Simulation summary

formula, space group, system, method, remark, result, expt.
Al4Ni2AgPt, "Amm2, #38", -, r2SCAN, -, D(E) averaged from about 0.2 eV below to about 0.2 eV above E_F 0.303 states/eV per atom, -
IrCo5, C2/m, -, PBEsol, -, net magnetization 1.31 μB per atom, -
Ni2Ge, P4/nmm, +1% biaxial strain in the (001) plane, MS0, "doubtful: the average over energy may be far from the value at the Fermi level itself, and can even change the other way", D(E) averaged from about 0.2 eV below to about 0.2 eV above E_F 0.278 states/eV per atom, -
SnMg2Se4, "I-42m, #121", -, GW (G0W0 from r2SCAN), -, computed band gap E_g 3.36 eV, -
UAsTe, P4/nmm, +3% biaxial strain in the (001) plane, AM05, -, volume per atom 24.2 Å3/atom, unstrained UAsTe (P4/nmm): volume = 25.36 Å³/atom (diffraction)
CdHg3STe3, Amm2, +1% biaxial strain in the (001) plane, optPBE-vdW, -, E(ε) − E(0) 0.581 meV per atom; average in-plane stress (tensile positive) 0.273 GPa, -
MgCN2, "R-3m, #166", -, HSE06, -, computed lowest direct band-gap energy E_dir 5.873 eV; hole effective mass (harmonic mean over directions) 1.116 m₀, -
Al5W2Ti, "P4/mmm, #123", -, MACE-MPA-0 (machine-learned potential), -, lowest ω_opt(Γ) (< 0 if imaginary) 85.88 cm^-1, -